First-principles data

B2 MnNi; GGA-PBE (remark: not the ground state); a-axis length 2.898 Å; density 7.754 g/cm³; mean nearest-neighbour distance 2.510 Å; vs lab value: a = 2.98 Å (diffraction)
NbMoO₅ [Amm2]; GGA-PBEsol; a-axis length 3.795 Å; length of lattice vector b 3.829 Å; c 12.87 Å; density 4.772 g/cm³; mean nearest-neighbour distance 1.896 Å